Formula & Space group & Case & Functional & Remark & Result & lab value \\
\hline
MoCs₂I₄Cl₂ & P-1 & - & r²SCAN+U+rVV10 & - & electron band mass 1.20 m_e & - \\
In₂Te₂Se & I4₁md & - & r²SCAN+rVV10 & - & per-atom electron population of the occupied In(5s) states 1.1; In 5s-band center vs. VBM (occupied states) -5.81 eV; per-atom electron population of the occupied In(5p) states 1.7; per-atom electron population of the occupied Te(5s) states 1.7; Te 5s-band center vs. VBM (occupied states) -10.68 eV; per-atom electron population of the occupied Te(5p) states 4.3 & - \\
Pb₂SO₄F₂ & C2/c & - & r2SCAN & - & n-type DOS effective mass 2.5 m_e; conduction band effective density of states Nc at 300 K 1e+20 per cm³; energy difference between the first and second conduction bands 0.17 eV; mh 1.2 m_e; mh* (DOS) 2.9 m_e; effective density of states at the valence band edge at 300 K 1.3e+20 per cm³ & - \\
ZrPdCuAl intermetallic & F-43m & - & r2SCAN & - & ⟨ε2^inter⟩ (800–2500 nm) 29 & - \\
silver gallium telluride AgGa₅Te₈ & C2 & - & HSE06 & - & calculated smallest valence-to-conduction band separation at the same k-point 0.73 eV; calculated Eg (with SOC) 0.52 eV; calculated spin-orbit-corrected direct band-gap energy 0.52 eV & - \\
FeTiSbO6 & P42nm & - & r²SCAN+U shifted to the HSE06 gap & - & RI (long-wavelength limit) 2.20; electronic contribution to the dielectric constant 4.83; RI at 589 nm 2.29; long-wavelength Δn 0.129; refractive-index anisotropy at 589 nm 0.135; Abbe no. 18 & - \\
strontium cobalt silicide SrCo₂Si & R-3m & - & r2SCAN & - & position of the reflectivity dip 490 nm; reflectance at the dip minimum 44 % & - \\
barium silver indium phosphide BaAgInP₂ & C2/m & - & r²SCAN+rVV10 & elastically unstable & elastic stiffness C11 73.2 GPa; elastic stiffness C12 26.0 GPa; elastic stiffness C13 30.5 GPa; elastic stiffness C22 108 GPa; elastic stiffness C23 37.8 GPa; elastic stiffness C33 103 GPa & - \\
NbTl₂OCl₅ & I4mm & - & r²SCAN+rVV10 shifted to the HSE06 gap & - & ordinary refractive index at 589 nm 2.15; index of refraction along c at a wavelength of 589 nm 2.10 & - \\
NiCu₂Al₃ intermetallic & P4/mmm & - & r2SCAN & - & mean Bader atomic volume of nickel 18.4 Å^3; mean Bader atomic volume of copper 17.7 Å^3; mean Bader atomic volume of aluminum 7.1 Å^3 & - \\
Sm₃TbP₄O₁₆ & Cm & - & r2SCAN & - & volume 12.5 Å3/atom & - \\
rubidium barium osmium oxide Rb₂BaOsO₆ & R-3 & - & r2SCAN & - & mean Bader charge on rubidium atoms 0.88 e; mean Bader charge on barium atoms 1.62 e; mean Bader charge on osmium atoms 3.02 e; mean Bader charge on oxygen atoms -1.07 e & - \\
Li₃La₂AlSn₄ intermetallic & P-4m2 & - & r2SCAN & - & ρλ product along the least favorable axis 243 ×10⁻¹⁶ Ω m² & - \\
MnLi₂SiS₄ & I-4 & - & r2SCAN & - & VB1–VB2 splitting in the spin channel of the VBM 0.04 eV & - \\
rubidium ruthenium chloride RbRuCl₆ & R-3m & - & r²SCAN+rVV10 & - & mean Bader atomic volume of rubidium 26.5 Å^3; mean Bader atomic volume of ruthenium 11.8 Å^3; mean Bader atomic volume of chlorine 28.8 Å^3 & - \\
C5H4NI & Fdd2 & - & r²SCAN+SOC & - & VB spin splitting 1 meV; spin-orbit-induced spin splitting in the conduction band 1 meV & - \\
Ti6ZnBi & Pm-3 & - & r2SCAN & - & volume 17.5 Å3/atom & - \\
C₁₄H₃₂B₂CoO₁₈ & P-1 & - & r²SCAN+rVV10 & - & H–O nearest-neighbor distance 0.97 Å; H–C nearest-neighbor distance 1.08 Å; C–O nearest-neighbor distance 1.26 Å; B–O nearest-neighbor distance 1.36 Å; first-neighbor distance r(C–C) 1.38 Å; Co–O nearest-neighbor distance 2.03 Å & - \\
tantalum palladium telluride TaPdTe₅ & Cmcm & - & HSE06 & - & calculated Eg (with SOC) 0.00 eV & band gap 0 eV (layered orthorhombic, metallic, no gap) \\
Hg2V3Br8 & C2/m & - & r²SCAN+U+rVV10 & - & local magnetic moment on Hg -0.03 μB & - \\
lanthanum yttrium germanide LaY₂Ge₄ & Immm & - & r2SCAN & - & DOS at EF 0.39 per eV per atom & - \\
Sc₂RhAu intermetallic & P4/mmm & - & r2SCAN & - & per-atom electron population of the occupied Sc(3d) states 1.8; band center ε_3d − EF of occupied Sc states -2.61 eV; per-atom electron population of the occupied Rh(4d) states 8.4; band center ε_4d − EF of occupied Rh states -2.95 eV; per-atom electron population of the occupied Au(5d) states 9.6; band center ε_5d − EF of occupied Au states -5.31 eV & - \\
Nb2PtS5 & C2/m & - & r2SCAN & - & ε1 at 633 nm 10; imaginary part of the dielectric constant at a wavelength of 633 nm 5.9 & - \\
LaRu2SnP & P4/nmm & 99Ru Mössbauer spectrum & r2SCAN & - & mean IS (vs. metallic Ru) -0.37 mm/s & - \\